DFT results

Crystal  Space group  System  Method  Remark  Result  measured
Ag2GaAlO4  C2/m  -  rSCAN  -  harmonic mean of the directional hole effective masses 1.135 m₀  -
K2RuMoO6  P4/mmm  -  PET-OMat-S (machine-learned potential)  -  volume 12.2 Å³ per atom  -
Ru2NiAl3  Pmmm  -  PBE  -  longest Ru bond length in the first coordination shell 3.033 Å  -
ordered Sn0.25Si0.25Ge0.5  P-4m2  -  revPBE  -  formation energy 0.08 eV atom⁻¹  -
MgTaO3  Pm-3m  -  PBE  -  formation energy -2.22 eV atom⁻¹  -
Ti5Si3  P63/mcm  -  SevenNet-l3i5 (machine-learned potential)  -  volume 15.5 Å³ per atom  volume = 15.57 Å³/atom (diffraction)
Ce2AsO2  I4/mmm  -  PBE  -  calculated E_gap 0.00 eV  -
Sn4Ge7Si  P3m1  +1.6% equibiaxial strain in (0001)  LDA  -  lattice constant a 4.199 Å; cell length c 20.54 Å; crystallographic density D_x 5.355 g/cm3; avg. NN distance r_NN 2.534 Å; minimum first-shell distance around Sn 2.592 Å; longest Sn bond length in the first coordination shell 2.718 Å  -
InGaO3  R-3  +1.6% axial strain along [0001] at fixed cross-section  PW91  -  calculated minimum direct energy gap 1.860 eV  unstrained InGaO3 (β-Ga2O3 type, C2/m): band gap = 3.3 eV (approximate)
VMnAs  P4/nmm  +0.75% equibiaxial strain in (100)  PBEsol  -  cell length c 6.405 Å  unstrained VMnAs (P4/nmm): a = 3.722, c = 6.483 Å (diffraction)
MoTiS2Se2  P3m1  -  PBE+D3(BJ)  -  volume 19.0 Å³ per atom  -
SnSi4C5  R3m  -1% biaxial strain in the (10-10) plane  PET-OMat-S (machine-learned potential)  -  elastic strain energy 3.433 meV atom⁻¹; half-trace of the in-plane stress tensor (compression negative) -4.750 GPa  -
MgGe2O5  Cmcm  at 5 GPa  PBEsol  -  effective mass of electrons 0.32 m₀  -
Bi2S3  -  sheet, -2% biaxial strain in its plane  r²SCAN  -  calculated E_gap 1.91 eV  -
Ti3SiSe8  C2/m  -1.6% equibiaxial strain in (100)  PET-OMat-S (machine-learned potential)  -  volume 21.4 Å³ per atom  -
Nb3WS4Se4  -  two-dimensional structure, ε_yy = +3%, other strain components zero, y in-plane and ⊥ shortest lattice vector  PBE  -  electronic DOS in a window of about ±0.2 eV centered on the Fermi energy 0.622 states/eV per atom  -
NiAs-type MnSe  P63/mmc  -1% equibiaxial strain in (0001)  PBE  -  ε_zz (z normal to the (0001) plane) 0.702 %  -
SnPtS4  P2/m  +0.5% equibiaxial strain in (100)  PBE+D3(BJ)  -  longest Pt bond length in the first coordination shell 2.409 Å; ε_zz (z normal to the (100) plane) -0.764 %  -
ordered Hf0.5Ti0.5N  P-3m1  -  PET-OMat-S (machine-learned potential)  -  elastic modulus C44 101.9 GPa; VRH Poisson's ratio 0.273; polycrystalline longitudinal sound velocity 6.477 km/s; transverse sound velocity v_t of the polycrystalline aggregate 3.622 km/s; elastic-constant Debye temperature T_D 537.3 K  -
Mg2GaAl3O8  Cm  +1.5% uniaxial strain along [010]  mBJ  -  effective mass of electrons 0.41 m₀  -
InGaScAlSe6  R3  -  SevenNet-l3i5 (machine-learned potential)  -  B_0 60 GPa  -
SnGeSi2O8  Pm  +2% (001) biaxial strain, out-of-plane dimension fixed  PBEsol  -  avg. NN distance r_NN 1.855 Å; minimum first-shell distance around O 1.800 Å; longest O bond length in the first coordination shell 2.121 Å  -
YGa2AlN4  Pm  -0.8% uniaxial strain along [100]  PBEsol  -  lattice constant a 5.157 Å; lattice parameter b 3.309 Å; cell length c 5.871 Å; crystallographic density D_x 5.161 g/cm3; avg. NN distance r_NN 1.939 Å; minimum first-shell distance around N 1.835 Å  -
CdHgZn2Se4  P3m1  -  PBE  -  lattice constant a 4.218 Å; cell length c 13.94 Å; crystallographic density D_x 5.870 g/cm3; avg. NN distance r_NN 2.543 Å; minimum first-shell distance around Hg 2.670 Å; longest Hg bond length in the first coordination shell 2.679 Å  -
MnBiS3  C2/m  -  rev-vdW-DF2  -  average of the 4 shortest interatomic distances from the Bi site 2.822 Å  -
Hf2SnGeO8  P2  -  PET-OMat-S (machine-learned potential)  -  volume 13.3 Å³ per atom  -
La2Sb  I4/mmm  +1.6% (001) biaxial strain, out-of-plane dimension fixed  PBEsol  -  avg. NN distance r_NN 3.304 Å; minimum first-shell distance around Sb 3.313 Å; longest Sb bond length in the first coordination shell 3.395 Å  -
Ti2HfCN2  I4/mmm  -  PET-OMat-S (machine-learned potential)  -  wavenumber of the lowest-lying optical phonon at the Brillouin zone centre (negative if imaginary) 179.3 cm⁻¹  -
Ta3W5  Pmmm  -  MS2  -  electronic DOS in a window of about ±0.2 eV centered on the Fermi energy 0.487 states/eV per atom  -
NiFe  R-3m  +2% axial strain along [11-20] at fixed cross-section  PBEsol  -  total magnetic moment per atom 1.56 Bohr magnetons per atom  unstrained Fe0.5Ni0.5 (alloy, Fm-3m): saturation moment per atom = 1.69 μB (experimental value quoted from Swartzendruber et al.)
Zr2P2ClBr  -  sheet, +1% biaxial strain in its plane  HSE06  doubtful: the step to a band edge, which was taken from another method's bands, may not hold here  EA 3.63 eV  -
ordered Hf0.5Ti0.5Si2  C2/m  -  MACE-MPA-0 (machine-learned potential)  -  volume 15.3 Å³ per atom  -